1. Cl6CsKTe in F-43m: PBEsol (remark: doubtful: it includes the strain energy of another functional's geometry) enthalpy of formation -1.33 eV atom⁻¹
2. GeCSi10 in Cm: PBE min. Ge–1NN distance 2.210 Å, maximum first-shell Ge–neighbour separation r_max 2.454 Å
3. CdMg3O6Zn2 in P3m1: PBEsol conduction-band effective mass 0.25 m_0
4. wurtzite LiBr in P63mc: PBE average volume per atom 25.7 Å³ per atom [measured: LiBr (Fm-3m): volume 20.81 Å³/atom (diffraction)]
5. As3B5GaN3 in Cm: PET-OMAD-S (machine-learned potential) K0 163 GPa
6. CV2 in P-3m1, (0001) in-plane biaxial strain of +2.25%, no out-of-plane cell relaxation: GFN1-xTB (tight binding) (remark: without LO-TO splitting) highest-frequency Γ mode without LO–TO splitting 384 cm-1
7. SnGeO2 in Cmc21: rev-vdW-DF2 average volume per atom 16.5 Å³ per atom
8. 4H-carborundum, -1.2% (0001) biaxial strain: PBE (remark: without LO-TO splitting) highest-frequency Γ mode without LO–TO splitting 906 cm-1 [measured: unstrained SiC (3C (zinc blende), F-43m): highest zone-centre phonon 797.5 cm⁻¹ (292 K, FTIR reflectance)]
9. BrNaO3 in P2_13: PBEsol (remark: without LO-TO splitting) highest-frequency Γ mode without LO–TO splitting 799 cm-1
10. HfZr2TiO8 in P2, +0.75% shear strain between [010] and [001]: GLLB-SC (remark: doubtful) hole effective mass (harmonic mean over directions) 3.983 m_0
11. HfZrTi2Cr8 in P3m1, on the lattice of HfZrTi2W8: r2SCAN+rVV10 (remark: doubtful) N(E) within ~0.4 eV of EF 1.408 states/eV per atom, spin polarization ratio near the Fermi energy -4.18 %, max. atomic spin moment ms 3.211 μ_B
12. Ba2TiSnO6 in P4/mmm, -2% biaxial strain in the (110) plane: rigid-ion Morse (force field) total energy per atom referenced to zero strain 11.47 meV atom⁻¹, mean in-plane stress (negative in compression) -7.051 GPa
13. LiAlPtSn in F-43m: LDA enthalpy of formation -0.58 eV atom⁻¹
14. AlInNSb in P3m1: r2SCAN N(E) within ~0.2 eV of EF 0.189 states/eV per atom
15. CaF4Pb in P4/nmm: LDA (remark: doubtful: it includes the strain energy of another functional's geometry) enthalpy of formation -3.14 eV atom⁻¹
16. Al2EuTe4 in P4/nbm: PBE+U average volume per atom 33.6 Å³ per atom
17. BiDyPt in F-43m, (001) in-plane biaxial strain of -2.25%, no out-of-plane cell relaxation: PBE (remark: doubtful: the cells may be in different spin or electronic states, so their differences needn't come from the stated change) N(E) within ~0.2 eV of EF 2.082 states/eV per atom, mean Fermi velocity ⟨vF⟩ 0.757 10⁵ m/s, spin polarization ratio near the Fermi energy -89.52 %, max. atomic spin moment ms 4.661 μ_B, total energy per atom referenced to zero strain -16.59 meV atom⁻¹
18. zinc-blende CuCl in F-43m: PBE+U second-order elastic constant C44 18.62 GPa, VRH Poisson's ratio 0.366, longitudinal wave velocity of the polycrystalline aggregate 3.778 km/s, vt (polycrystal) 1.735 km/s, Debye characteristic temperature from elastic data 213.4 K [measured: C44 14.5 GPa (sphalerite, 300 K), Poisson's ratio 0.396 (zincblende, Hill average from single-crystal stiffnesses, ultrasonic pulse), longitudinal speed of sound 3.512 km/s (zincblende, Hill average from single-crystal stiffnesses, ultrasonic pulse), transverse speed of sound 1.456 km/s (zincblende, Hill average from single-crystal stiffnesses, ultrasonic pulse), Debye temperature 240 K (sphalerite, 300 K)]
19. CdGeO6Zn4 in R3: CHGNet 0.3.0 (machine-learned potential) K0 85 GPa
20. Pb4HfZrSn2O12 in Amm2, +1% biaxial strain in the (100) plane: PBE hole effective mass (harmonic mean over directions) 0.650 m_0
21. CoSi4TaTi2 in Pmmm: PBE enthalpy of formation -0.35 eV atom⁻¹
22. CaZn2 in P6/mmm, +2% (0001) biaxial strain: r2SCAN theoretical Eg 0.00 eV
23. Co2HfSi2Ti in P2_1/m: PBE crystal density 8.056 g/cm^3, nearest-neighbor distance averaged over all atoms 2.417 Å, cell length a 6.248 Å, b-axis lattice constant 3.774 Å, cell parameter along the c axis 7.000 Å, conventional unit-cell parameter β 90.67 deg
24. MoNi3Pt2Si6 in P4mm: optB88-vdW N(E) within ~0.4 eV of EF 0.351 states/eV per atom
25. AlIn2Ga3As6 in Cm: HSE06@PBE theoretical Eg 0.79 eV
26. MoO6W in P4/mmm: PBEsol (remark: doubtful: the gap is so narrow that the bands may be inverted) conduction-band effective mass 0.21 m_0
27. GePb4Sn3 in Cm: r2SCAN N(E) within ~0.2 eV of EF 0.149 states/eV per atom
28. GeNbSb in P4/nmm, +3% uniaxial strain parallel to [110]: PBEsol mean ε_trans -0.463 %
29. YScAl2N4 in P4/mmm: PBEsol conduction-band effective mass 0.26 m_0
30. CuAu-I-type AsGa2Sb: PBE second-order elastic constant C44 41.09 GPa
31. Hf2IrSi4Ti in Pm, -2.25% uniaxial strain parallel to [010]: PET-OMAD-S (machine-learned potential) average volume per atom 15.4 Å³ per atom
32. GaIn3O6 in R3: PBEsol average volume per atom 11.9 Å³ per atom